Simulation summary

| formula | space group | case | experiment | functional | remark | result |
|---|---|---|---|---|---|---|
| MgZnO2 (11-20) surface | No. 187 | 7.0 Å thick | - | LDA | - | ionization potential (IP) 4.87 eV |
| CoNi3Si8 | No. 221 | neutral vacant silicon site, 24 atoms per supercell, pure elements as reference | - | PBE | - | E_form 1.41 eV |
| InGaNAs (11-20) surface | No. 160 | 5.7 Å thick | - | PBE | - | electron affinity 4.69 eV |
| cristobalite-type germanium(IV) oxide (001) surface | No. 92 | 7.2 Å thick | - | r2SCAN | - | surface energy 1.68 J/m^2 |
| MnP-type NiSi | Pnma | (100) surface, 10.3 Å film | NiSi (Pnma): work function 4.82 eV | WC | - | WF 4.74 eV |
| TaNbS8 | No. 89 | - | - | r2SCAN | doubtful | DOS within ~0.4 eV of E_F 0.226 states/eV per atom |
| NiAs-type chromium monoantimonide (11-20) surface | - | 6.0 Å thick | - | LDA | - | net magnetic moment μ 1.48 μ_B/atom |
| InGa2Al3N6 | No. 8 | neutral vacant aluminum site (site 3 of 3), 36 atoms per supercell | - | HSE06@PBE | - | theoretical largest gap near E_F 1.219 eV; theoretical ε(lowest unoccupied) − ε(highest occupied) 0.341 eV; net spin magnetisation per cell 3 μB; largest local magnetic moment (spin contribution) 0.252 μB |
| CoNiAl2 | P4/mmm | (110) surface, 8.2 Å film | - | LDA | - | DOS within ~0.2 eV of E_F 0.599 states/eV per atom; largest local magnetic moment (spin contribution) 0.009 μB |
| zinc indium selenide | No. 82 | magnesium on the zinc site, (001)-oriented, in-plane biaxial strain of +0.75%, 1 of 5 sites doped | undoped ZnIn2Se4 (I-4): band gap 1.82 eV | LDA | - | theoretical largest gap near E_F 0.875 eV; theoretical ε(lowest unoccupied) − ε(highest occupied) 0.875 eV |
| In16Se5S7 | No. 6 | - | - | SevenNet-0 (machine-learned potential) | doubtful: it relaxed to a cell whose proportions differ from the given one's by over 8% | bulk modulus B_0 23 GPa |
| Mg6P2SbAs | No. 12 | - | - | PBE | - | volume per atom 24.3 Å^3/atom |
| GeSb2Se4 | R3m | sheet, 1 layer | - | rev-vdW-DF2 | doubtful | ionization potential (IP) 5.81 eV |
| Ge3C | No. 156 | - | - | r2SCAN | - | DOS within ~0.4 eV of E_F 0.115 states/eV per atom |
| CsRbTeBr6 | F-43m | - | - | SCAN | - | energy relative to the composition-weighted average of Rb2TeBr6 and Cs2TeBr6 in their Fm-3m forms 0.996 meV atom⁻¹ |
| FeCoNi | Imm2 | - | - | PBEsol | - | DOS within ~0.2 eV of E_F 1.140 states/eV per atom; mean Fermi velocity ⟨v_F⟩ 2.472 10⁵ m/s; spin polarization ratio near the Fermi energy -67.42 %; largest local magnetic moment (spin contribution) 2.495 μB |